Ga2AlB2N5 [Cm] by PBEsol → cell volume per atom 8.8 Å³/atom
HfTaGa [Ima2] by r2SCAN → cell volume per atom 18.0 Å³/atom
Nb2MoO8 [P1], +1.6% biaxial strain in the (001) plane by r2SCAN → cell volume per atom 14.4 Å³/atom
ZnHfN2 [P3m1], +4.5% uniaxial strain along [0001] by rev-vdW-DF2 → cell volume per atom 12.4 Å³/atom
Pb4SSe2Te [R3m], at 6 GPa by SevenNet-0 (machine-learned potential) → cell volume per atom 27.4 Å³/atom
Ag2HgGeSe3Te [Cm] by HSE06 → cell volume per atom 28.0 Å³/atom
CuIn3P2Se2 [P-4m2] by PET-OMAD-S (machine-learned potential) → cell volume per atom 24.7 Å³/atom
MgZnS2 [I-42d] by MS1 → cell volume per atom 21.3 Å³/atom
Mg4CoPt3Sb4 [P-43m] by PET-OMat-S (machine-learned potential) → cell volume per atom 20.7 Å³/atom
CoSn2 (cobalt distannide) [I4/mcm], +3% strain applied along the [110] axis by HSE06 → cell volume per atom 18.0 Å³/atom [observed: unstrained CoSn2 (I4/mcm): volume 18.42 Å³/atom (diffraction)]
HgZn3Te4 [Amm2] by LDA → cell volume per atom 28.3 Å³/atom
CaClI [C2/m], -3% strain applied along the [001] axis by HSE06+D3 → cell volume per atom 35.3 Å³/atom
MgCN2 (magnesium cyanamide) [R-3m], +1% isotropic strain within the (11-20) plane by mBEEF → cell volume per atom 11.0 Å³/atom
Na2ZnGeCl6 [R3] by r2SCAN → cell volume per atom 25.9 Å³/atom
Pd2In [P-1] by HSE06 → cell volume per atom 16.5 Å³/atom
Cu10InSn [C2/m] by HSE12s → cell volume per atom 13.7 Å³/atom
Ba2SrCaSe4 [P2/m] by AM05 → cell volume per atom 31.7 Å³/atom
CSi2Ge2 [Cm] by HSE12s → cell volume per atom 16.6 Å³/atom
MgY3C [Pm-3m], +1% strain applied along the [110] axis by PBEsol → cell volume per atom 24.1 Å³/atom
TiO [P-62m] by LDA → cell volume per atom 9.8 Å³/atom [observed: TiO (Fm-3m): volume 9.89 Å³/atom (diffraction)]
Cs2PbI4 [C2/m] by HSE06 → cell volume per atom 49.8 Å³/atom
CsLi5Bi2 [P3m1] by HSE06 → cell volume per atom 28.5 Å³/atom
HfZrN2O [I4mm] by WC → cell volume per atom 17.4 Å³/atom
Li2AgAsS4 [I-42m] by PBEsol → cell volume per atom 20.3 Å³/atom
GeAs2 (germanium diarsenide) [Pa-3] by MACE-MPA-0 (machine-learned potential) → cell volume per atom 21.6 Å³/atom
HfTiMnNi [P4mm] by r2SCAN → cell volume per atom 14.4 Å³/atom
Pt6AuSb [Fm-3m] by r2SCAN → cell volume per atom 16.2 Å³/atom
AlB4N4P [R3m] by PET-MAD-S 1.6 (machine-learned potential) → cell volume per atom 7.9 Å³/atom
BaCa3Si8 [R32] by MACE-MPA-0 (machine-learned potential) → cell volume per atom 22.5 Å³/atom
MgGaP [P4/nmm] by LDA → cell volume per atom 18.7 Å³/atom
Al2PAs [P-4m2], -1% isotropic strain within the (110) plane by GFN1-xTB (tight binding) → cell volume per atom 21.3 Å³/atom
CaLaIrNi [Amm2] by PBEsol → cell volume per atom 22.1 Å³/atom